First-principles data

* tetragonal AgTbTe2 in P-42_1m: rev-vdW-DF2 volume 29.1 Å³/atom
* rhombohedral InKO2 in R-3m: r²SCAN volume 14.5 Å³/atom
* monoclinic Sc4N2S3 in C2/m: r²SCAN volume 17.4 Å³/atom
* monoclinic Sn15Rh8Nd5 in Pm: r²SCAN volume 21.7 Å³/atom
* BiAl(BO3)2 in C2: HSE06 volume 14.4 Å³/atom
* monoclinic Ru11PtO48 in C2: r2SCAN+rVV10 volume 14.4 Å³/atom
* cubic InPdY2 in Fm-3m: r²SCAN volume 24.2 Å³/atom
* chalcopyrite CuBS2: HSE06 volume 14.2 Å³/atom
* triclinic MoDyO4Br in P-1: HSE06 volume 17.9 Å³/atom
* trigonal Ta32MgSr7O88 in P312: r²SCAN volume 13.0 Å³/atom
* Y16Al15RhO48 in P-1: r2SCAN0 volume 10.1 Å³/atom
* MnP-type PdSi in Pnma: PBEsol volume 14.5 Å³/atom; vs experiment: volume 14.65 Å³/atom (diffraction)
* defect chalcopyrite Al2HgS4: HSE06 volume 22.8 Å³/atom; vs experiment: volume 22.07 Å³/atom (diffraction)
* orthorhombic Mg4Te3Se in Pmn2_1: r2SCAN+rVV10 volume 31.4 Å³/atom
* La5CuAg4 in P4/mmm: r²SCAN volume 27.0 Å³/atom
* Sc2Rh5ZnB2 in P4/mbm: r²SCAN volume 13.1 Å³/atom
* tetragonal Ni4La2GeP3 in P4mm: r²SCAN volume 15.9 Å³/atom
* monoclinic Ag24P36H in C2/m: r²SCAN volume 19.4 Å³/atom
* Y3Zn4Si4 in Immm: r²SCAN volume 18.0 Å³/atom
* triclinic Mn4Sr7GeSb4O24 in P1: r²SCAN volume 12.5 Å³/atom
* monoclinic BiSr4O7 in P2_1: r2SCAN+rVV10 volume 15.9 Å³/atom
* Rb4Au6Se3S2 in P-62c: r2SCAN+rVV10 volume 29.2 Å³/atom
* Hf2S in P63/mmc, no spin: r²SCAN volume 19.4 Å³/atom
* τ-Co21Nb2B6: r²SCAN volume 9.8 Å³/atom
* AuSi in Cmcm: r2SCAN+rVV10 volume 20.7 Å³/atom
* orthorhombic ThTb3N4 in Cmmm: r²SCAN volume 15.6 Å³/atom
* NdMn4Si2 in P42/mnm: r²SCAN volume 16.8 Å³/atom
* monoclinic La4B2N5 in C2/m: r²SCAN volume 15.0 Å³/atom
* rhombohedral WTl6O12 in R-3: r²SCAN volume 13.6 Å³/atom
* L12 Ni3Ge in Pm-3m: PBEsol volume 10.9 Å³/atom
* tetragonal Bi3PbIn4 in I4/mcm: r2SCAN+rVV10 volume 29.1 Å³/atom
* cubic Mg27Se26S in Fm-3m: r2SCANh volume 20.3 Å³/atom